First-principles data

| formula | space group | theory | remark | result | experimental value |
|---|---|---|---|---|---|
| AsFeSe | P21/c | HSE06 hybrid DFT | - | calculated min. direct gap 1.33 eV | band gap 0.6 eV (arsenopyrite type, ceramic, thermal gap, from data at 600-900 K, resistivity versus temperature) |
| GaSO3Cl2F | P-1 | HSE06 hybrid DFT | - | calculated min. direct gap 6.01 eV | - |
| Ba2InSe5Tb | Cmc21 | HSE06 hybrid DFT | 4f levels left out | calculated min. direct gap 2.03 eV | - |
| Lu2O7Sn4 | P21 | HSE06 hybrid DFT | - | calculated min. direct gap 2.62 eV; calculated electronic band gap Eg with SOC included 2.58 eV | - |
| AlGa2O4 | C2/m | HSE06 hybrid DFT | - | calculated min. direct gap 4.73 eV | - |
| TlYTe4 | P4/nbm | HSE06 hybrid DFT | - | calculated min. direct gap 1.61 eV | - |
| GeInLiN4Sn | Pc | r2SCANh | - | calculated min. direct gap 2.26 eV; ρ_calc 5.90 g/cm³ | - |
| TiO2-OI | Pbca | r2SCANh | - | calculated min. direct gap 3.37 eV; ρ_calc 4.65 g/cm³; energy above the convex hull of competing phases 63 meV/atom | band gap 3.0 eV (brookite), density 4.1 g/cm³ (brookite, mineral specific gravity) |
| PtS | P42/m | HSE06 hybrid DFT | - | calculated min. direct gap 1.39 eV; ρ_calc 11.05 g/cm³; energy above the convex hull of competing phases 53 meV/atom | PtS (P42/mmc): optical gap 1.4 eV (at an unstated temperature, by diffuse reflectance); PtS (cooperite, P42/mmc): density 10.2 g/cm³ (calculated from X-ray cell) |
| CdGa2GeN4 | Pmn21 | HSE06 hybrid DFT | - | calculated min. direct gap 2.67 eV; calculated electronic band gap Eg with SOC included 2.67 eV | - |
| F2O2Ru | Cmce | HSE06+D3 | - | calculated min. direct gap 2.87 eV; ρ_calc 4.31 g/cm³; energy above the convex hull of competing phases 303 meV/atom | - |
| LuBeCrO4 | Pnma | HSE06 hybrid DFT | - | calculated min. direct gap 5.04 eV; calculated electronic band gap Eg with SOC included 5.02 eV | - |
| BaGaInS4 | I-4 | HSE06 hybrid DFT | - | calculated min. direct gap 3.38 eV; ρ_calc 3.88 g/cm³; energy above the convex hull of competing phases 53 meV/atom | - |
| Bi2Ti4O11 (bismuth tetratitanate) | C2/c | HSE06 hybrid DFT | - | calculated min. direct gap 3.97 eV; calculated electronic band gap Eg with SOC included 3.65 eV; ρ_calc 6.26 g/cm³; energy above the convex hull of competing phases -3 meV/atom | optical gap 3.24 eV (monoclinic, powder, UV-Vis diffuse reflectance), density 6.1 g/cm³ (single crystal, pycnometric) |
| Ge2LaMoN7Th | Cmm2 | HSE06 hybrid DFT | - | calculated min. direct gap 2.56 eV; calculated electronic band gap Eg with SOC included 2.53 eV; ρ_calc 6.78 g/cm³; energy above the convex hull of competing phases 56 meV/atom | - |
| AgInMo2O8 | P2/c | HSE06 hybrid DFT | - | calculated min. direct gap 3.42 eV; ρ_calc 5.94 g/cm³ | - |
| KNaO14Si4Ta2 | Pc | HSE06 hybrid DFT | - | calculated min. direct gap 5.65 eV; calculated electronic band gap Eg with SOC included 5.53 eV | - |
| LaTa7O19 (lanthanum heptatantalate) | P-6c2 | HSE06 hybrid DFT | - | calculated min. direct gap 4.72 eV; calculated electronic band gap Eg with SOC included 4.59 eV | - |
| HgF2 (mercury difluoride) | P42/mnm | r2SCAN meta-GGA | - | calculated min. direct gap 1.86 eV | - |
| As2CaGaO2ScZn | R3m | r2SCAN meta-GGA | - | calculated min. direct gap 0.89 eV | - |
| As2Be8GeSe7Si2 | Pmn21 | HSE06 hybrid DFT | - | calculated min. direct gap 1.55 eV | - |
| BS (boron monosulfide) | P63/mmc | HSE06 hybrid DFT | - | calculated min. direct gap 3.98 eV | - |
| ordered In0.8Ga0.2P | C2 | HSE06 hybrid DFT | - | calculated min. direct gap 1.56 eV; calculated electronic band gap Eg with SOC included 1.53 eV; ρ_calc 4.63 g/cm³; energy above the convex hull of competing phases 11 meV/atom | In0.8Ga0.2P (alloy, F-43m): band gap 1.54 eV (single crystal, 300 K, direct, absorption) |
| GaAlSi2As2 | P63mc | r2SCAN+rVV10 | - | calculated min. direct gap 1.58 eV | - |
| As2SeTe2 | P21 | HSE06 hybrid DFT | - | calculated min. direct gap 1.20 eV | - |
| B2F7NO2 | C2/c | HSE06 hybrid DFT | - | calculated min. direct gap 6.19 eV | - |
| Sc2Te3 | Immm | HSE06+D3 | - | calculated min. direct gap 1.26 eV; ρ_calc 5.58 g/cm³; energy above the convex hull of competing phases 46 meV/atom | Sc2Te3 (Sc2Te3 type, rhombohedral, R-3m): density 5.26 g/cm³ (298 K) |
| Ca2HgSi | Fm-3m | HSE06 hybrid DFT | - | calculated min. direct gap 0.11 eV | - |
| Mg2CuAgSb2 | I-4c2 | HSE06 hybrid DFT | - | calculated min. direct gap 0.63 eV | - |
| Ge3In10Te19Tl2 | C2 | HSE06 hybrid DFT | - | calculated min. direct gap 1.54 eV | - |
| PbNb2O6 (lead niobate) | P-31m | HSE06 hybrid DFT | - | calculated min. direct gap 3.66 eV | - |
| Al3Ba3Ga3O12SrTe | R3 | HSE06 hybrid DFT | - | calculated min. direct gap 3.29 eV; calculated electronic band gap Eg with SOC included 3.09 eV | - |